Simulation summary

At the r²SCAN+U+rVV10 level, rhombohedral cesium hexabromotungstate(V) in #160 shows an elastic stiffness constant C11 of 18.7 GPa, an elastic stiffness constant C12 of 8.3 GPa, an elastic stiffness constant C13 of 7.1 GPa, an elastic stiffness constant C33 of 18.1 GPa, an elastic stiffness constant C44 of 2.2 GPa and an elastic stiffness constant C14 of 2.5 GPa. At the DFT (r2SCAN) level, triclinic Zr2CuNaF11 in #2 shows an electron effective mass at 5° from the a axis of 20 m0. At the r²SCAN+rVV10 level, orthorhombic dirubidium trisulfide in #36 shows a ΔH_f of -1.0 eV per atom. At the r²SCAN+U shifted to the HSE06 gap level, rhombohedral MgCr3S6O24 in #146 shows a theoretical absorption onset relative to the band gap of 0.05 eV, a direct absorption edge (α = 10 μm⁻¹) of 1.53 eV, a direct absorption coefficient at 589 nm of 5.5 per μm and an ideal solar cell efficiency for a 0.5 μm thick absorber with direct absorption only of 30.3 %. According to DFT (r2SCAN), rhombohedral AlAu4Mg2Ba in #166 has a ħω_p of 4.66 eV, a Fermi-surface rms average of v_F of 7.05 ×10⁵ m/s, a ρλ of 17.7 ×10⁻¹⁶ Ω m², a lowest Drude plasma frequency of 3.01 eV, a plasma frequency along the direction where it is highest of 5.30 eV and a best-axis ρλ of 14.3 ×10⁻¹⁶ Ω m². At the DFT (r2SCAN) level, monoclinic V2Ag2O7 in #12 shows a splitting between the top valence band and the next same-spin band of 0.16 eV. At the DFT (r2SCAN) level, orthorhombic PtPd2Ge in #69 shows a 4d-projected electron count per Pd site in the occupied bands of 9.3, a band center ε_4d − E_F of occupied Pd states of -3.07 eV, a 5d-projected electron count per Pt site in the occupied bands of 9.1, a band center ε_5d − E_F of occupied Pt states of -3.33 eV, a 4s-projected electron count per Ge site in the occupied bands of 1.5 and a band center ε_4s − E_F of occupied Ge states of -9.22 eV. According to DFT (r2SCAN), orthorhombic Sn3Ni5Sr in #63 has a cell volume per atom of 18 Å³ per atom. According to DFT (r2SCAN), Hf4AlSnC2 in P-6m2 has an orbital-resolved DOS at E_F for Hf 5d (eV⁻¹ per Hf atom) of 0.45, an orbital-resolved DOS at E_F for Al 3p (eV⁻¹ per Al atom) of 0.16, an orbital-resolved DOS at E_F for Sn 5s (eV⁻¹ per Sn atom) of 0.023, an orbital-resolved DOS at E_F for Sn 5p (eV⁻¹ per Sn atom) of 0.21 and an orbital-resolved DOS at E_F for C 2p (eV⁻¹ per C atom) of 0.043. At the r²SCAN+rVV10 level, rhombohedral tin(II) sulfide in #160 shows an electric field gradient V_zz at Sn of -1.27 ×10²¹ V/m², a quadrupole asymmetry parameter for tin of 0.00, an electric field gradient V_zz at S of -0.54 ×10²¹ V/m², a quadrupole asymmetry parameter for sulfur of 0.00, a S NQCC (absolute value) of 0.908 MHz and a highest pure quadrupole resonance frequency of sulfur of 0.454 MHz. According to DFT (r2SCAN), Co14RhIr in P4/mmm has a Rh magnetic moment of 0.91 μ_B and an Ir magnetic moment of 0.80 μ_B. At the DFT (r2SCAN) level, orthorhombic Ni4NdSi in #65 (remark: metallic, and in good metals electrons carry most of the heat) shows a B/G ratio of 2.34, a longitudinal speed of sound of 5.53 km/s, a transverse sound velocity of 2.89 km/s, a mean sound speed of 3.23 km/s, a characteristic Debye temperature Θ of 401 K and a lower limit of lattice thermal conductivity of 1.1 W/(m K). At the r²SCAN+rVV10 level, orthorhombic dipotassium tritelluride in #62 shows a shear modulus μ of 10.0 GPa, a Young's modulus of 25.3 GPa, a Poisson's ratio (μ) of 0.27, a ρ_calc of 4.16 g/cm³, a B of 17.5 GPa and an A_U of 0.86. At the DFT (r2SCAN) level, tetragonal ZrPS in #129 shows a real part of the relative permittivity at 633 nm of 4.5 and an absorptive part ε_2 of the complex permittivity for 633 nm light of 11. According to DFT (r2SCAN), orthorhombic CsTcO4NCl in #19 has a cell volume per atom of 20 Å³ per atom. Measurements on it find a volume of 19.44 Å³/atom (diffraction). According to DFT (r2SCAN), AgF2 in Cmce has a Néel temperature T_N of 156 K, a MFA critical temperature T_c of 279 K, a paramagnetic Curie temperature θ_p of -284 K, a bandwidth of the spin-wave dispersion of 222 meV, a highest magnon speed of 73 km/s and a minimum magnon velocity v_min of 17 km/s. In experiments on AgF2 (Pbca), the Néel temperature is 163 K (from the magnetic susceptibility, on traces in a powder of AgCoF₅). At the DFT (r2SCAN) level, Sr2RuCuN in P4/mmm shows an electric field gradient V_zz at N of -5.75 ×10²¹ V/m², a quadrupole asymmetry parameter for nitrogen of 0.00, a N NQCC (absolute value) of 2.84 MHz and a highest pure quadrupole resonance frequency of nitrogen of 2.13 MHz. According to DFT (r2SCAN), RuPt4 in I4/m has an unscreened free-carrier plasma energy ħω_p of 5.43 eV, a lowest of the three principal unscreened plasma energies of 5.34 eV, a plasmonic quality factor −ε_1/ε_2 at 633 nm of 1.0, an absorptance averaged over the solar spectrum in the opaque limit of 19 %, a fraction of daylight transmitted by a 10-nm-thick film of 13 % and a spectral width of the indefinite-permittivity range of 0.00 eV. According to r²SCAN+SOC, monoclinic AlCaLiN2 in #14 has a spin-orbit-induced spin splitting in the valence band of 0.00 meV, a valence-band spin-splitting strength α_v of 0.00 eV Å, a spin-splitting energy ΔE (CB) of 0.00 meV and a coefficient α of the linear-in-k spin splitting in the conduction band of 0.00 eV Å. At the r²SCAN+SOC level, rhombohedral Ga2HgBaCl8 in #148 shows a spin-orbit-induced spin splitting in the valence band of 0.00 meV, a valence-band spin-splitting strength α_v of 0.00 eV Å, a spin-splitting energy ΔE (CB) of 0.00 meV and a coefficient α of the linear-in-k spin splitting in the conduction band of 0.00 eV Å. According to DFT (r2SCAN), trigonal ordered LiBr0.5Cl0.5 in #156 has an energy separation between the two highest valence bands of 0.00 eV. According to DFT (r2SCAN), hexagonal Mn6CaAs4 in #187 has a B/G ratio of 1.39, a longitudinal speed of sound of 4.67 km/s, a transverse sound velocity of 2.83 km/s, a mean sound speed of 3.13 km/s, a characteristic Debye temperature Θ of 360 K and a lower limit of lattice thermal conductivity of 0.86 W/(m K). According to r²SCAN+U, tetragonal VAlMg30O32 in #123 has an average Bader charge of Mg of 1.74 e, an average Bader charge of Al of 2.56 e, an average Bader charge of V of 1.43 e and an average Bader charge of O of -1.75 e. According to DFT (r2SCAN), Zr5Ru4Zn in P4/mmm has an Im ε_inter at ħω = 3 eV of 18 and an Im ε_inter at ħω = 5 eV of 13. At the r²SCAN+U level, trigonal FeCoSbO6 in #163 shows a pressure coefficient of the band gap dE_g/dP of -12.6 meV/GPa, a theoretical volume deformation potential of the band gap a_V of 2.40 eV, a theoretical dE_g^dir/d ln V of 2.21 eV, a log-log slope of magnetic moment versus volume of 0.12 and a B of 191 GPa. At the r²SCAN+rVV10 level, tetragonal Fr4PoSe in #123 shows an average Bader charge of Fr of 0.72 e, an average Bader charge of Po of -1.40 e and an average Bader charge of Se of -1.48 e. At the DFT (r2SCAN) level, tetragonal Ga4Zn in #123 shows a 3d-projected electron count per Zn site in the occupied bands of 9.9, a band center ε_3d − E_F of occupied Zn states of -8.10 eV, a 4s-projected electron count per Ga site in the occupied bands of 1.2, a band center ε_4s − E_F of occupied Ga states of -6.05 eV, a 4p-projected electron count per Ga site in the occupied bands of 2.1 and a band center ε_4p − E_F of occupied Ga states of -3.72 eV. At the DFT (r2SCAN) level, tetragonal Zn3Pd2Ti in #99 shows a ħω_p of 3.79 eV, a Fermi-surface rms average of v_F of 4.37 ×10⁵ m/s, a ρλ of 16.3 ×10⁻¹⁶ Ω m², a lowest Drude plasma frequency of 2.67 eV, a plasma frequency along the direction where it is highest of 4.24 eV and a best-axis ρλ of 13.0 ×10⁻¹⁶ Ω m². According to r²SCAN+U, triclinic Cu2Mn3SnP6O24 in #1 has a Cu spin moment magnitude (with SOC) of 0.70 μ_B and a total spin magnetization with SOC of 3.00 μB per formula unit. At the r²SCAN+U level, orthorhombic FeN2H6PO4 in #62 shows a ρ_calc of 2.49 g/cm³. According to DFT (r2SCAN), Ca2Ni3RhGa4 in P-4m2 has a ħω_p of 4.38 eV, a Fermi-surface rms average of v_F of 5.27 ×10⁵ m/s, a ρλ of 14.4 ×10⁻¹⁶ Ω m², a lowest Drude plasma frequency of 3.73 eV, a plasma frequency along the direction where it is highest of 4.67 eV and a best-axis ρλ of 12.4 ×10⁻¹⁶ Ω m². At the DFT (r2SCAN) level, orthorhombic GaLa in #19 shows a ΔH_f of -0.6 eV per atom.